Computed values

trigonal Ga2AlAs3 (#156) was studied in PBE+D4, where its computed bandgap energy equals 0.47 eV.
monoclinic Si3Ge (#5) was studied in HSE06@PBE, where its computed bandgap energy equals 1.58 eV.
When bulk MnO (Fm-3m) is measured, the band gap is 3.6 eV (298 K). The (001) facet of rocksalt manganese(II) oxide (10.8 Å film) was studied in optB88-vdW (remark: not the ground state), where its computed bandgap energy equals 0.00 eV.
In experiments on NaAlSi (P4/nmm), the band gap is 0 eV (a metal, no gap). NaAlSi (P4/nmm) was studied in PBEsol, where its computed bandgap energy equals 0.00 eV.
Experimentally, Ga2O3 (R-3c) has a band gap of 5.1 eV (α, corundum). alpha-gallium oxide was studied in rSCAN, where its computed bandgap energy equals 3.40 eV.
Within LDA, the (11-20) facet of rhombohedral InBNSb (#160) (5.4 Å film) is found to have a computed bandgap energy of 0.00 eV.
Within PBE0@PBE, tetragonal Ga2AlAs2P (#119) is found to have a computed bandgap energy of 2.46 eV.
In experiments on Sb2SeTe2 (R-3m), the band gap is 0.34 eV (296 K, optical transmission). monoclinic Sb2SeTe2 (#6) was studied in HSE06, where its computed bandgap energy equals 0.55 eV.
A nanosheet of rhombohedral Be2PI (#160) (1 layer) was studied in LDA, where its computed bandgap energy equals 2.42 eV.
Within HSE06+D3(BJ), Al2InN3 (Cmc21) is found to have a computed bandgap energy of 3.37 eV.
monoclinic In5GaPAs5 (#8) was studied in WC, where its computed bandgap energy equals 0.00 eV.
A sheet of SnPtS4 (P2/m) (3 layers) was studied in optB86b-vdW, where its computed bandgap energy equals 1.05 eV.
Within HSE06@PBE, the (100) facet of orthorhombic Al3As2Sb (#44) (6.2 Å film) is found to have a computed bandgap energy of 0.71 eV.
MgZnSiGeO6 (R3) was studied in r2SCAN, where its computed bandgap energy equals 4.34 eV.
Within LDA+U, rhombohedral BiAsFeAlO6 (#146) is found to have a computed bandgap energy of 1.59 eV.
Within HSE06, a sheet of WMo2S6 (Cm) (2 layers) is found to have a computed bandgap energy of 1.72 eV.
Within r2SCAN, a nanosheet of monoclinic BiSbTe3 (#11) (1 layer) is found to have a computed bandgap energy of 1.12 eV.
Within r2SCAN, the (001) facet of alpha-germanium (7.1 Å film, hydrogen-capped) is found to have a computed bandgap energy of 1.90 eV.
As measured, bulk MgO (NaCl type, Fm-3m) has a band gap of 8.0 eV. Within r²SCAN+rVV10, the (110) facet of zincblende magnesium oxide (9.6 Å film) is found to have a computed bandgap energy of 3.54 eV.
In the lab, bulk ZnSnO3 (R-3) shows an optical gap of 3.7 eV (at an unstated temperature, by optical absorption). The (100) facet of monoclinic zinc metastannate (#12) (18.9 Å film) was studied in LAK, where its computed bandgap energy equals 1.18 eV.
Experimentally, LiNbO3 (R3c) has a band gap of 4.0 eV (approximate). Within BLYP, ferroelectric lithium niobate is found to have a computed bandgap energy of 3.54 eV.
In the lab, bulk PbS0.5Se0.5 (alloy, Fm-3m) shows a band gap of 0.33 eV (300 K). Within LDA, the (11-20) facet of rhombohedral Pb2SSe (#166) (4.3 Å film) is found to have a computed bandgap energy of 1.60 eV.
The (001) facet of tetragonal HfZr2N3 (#139) (13.7 Å film) was studied in PBE, where its computed bandgap energy equals 0.00 eV.
Experimentally, bulk CuCl (F-43m) has a band gap of 3.3 eV. Within PBE, the (110) facet of nantokite (copper(I) chloride) (16.9 Å film) is found to have a computed bandgap energy of 1.43 eV.
Measurements on bulk LiC6 (P6/mmm) find a band gap of 0 eV (a metal, no gap). The (10-10) facet of lithium-intercalated graphite (LiC6) (11.2 Å film) was studied in PBEsol, where its computed bandgap energy equals 0.00 eV.
Within WC, monoclinic hafnium germanate (#13) is found to have a computed bandgap energy of 3.10 eV.
The (100) facet of orthorhombic SnGe4Si (#44) (4.1 Å film, hydrogen-capped) was studied in PBEsol, where its computed bandgap energy equals 1.46 eV.
monoclinic Al2GaNb3N8 (#6) was studied in LDA, where its computed bandgap energy equals 1.65 eV.
tetragonal ZrSnO4 (#141) was studied in HSEsol, where its computed bandgap energy equals 4.04 eV.
A sheet of Ga2SeS (Cm) (1 layer) was studied in PBE+D3, where its computed bandgap energy equals 2.20 eV.
When TeO2 (P43212) is measured, the band gap is 3.69 eV (powder, 295 K, diffuse reflectance). TeO2 (P43212) was studied in r2SCAN, where its computed bandgap energy equals 3.37 eV.
tetragonal ZnCdO2 (#115) was studied in revPBE (remark: doubtful: so small a gap may close between the k-points), where its computed bandgap energy equals 0.06 eV.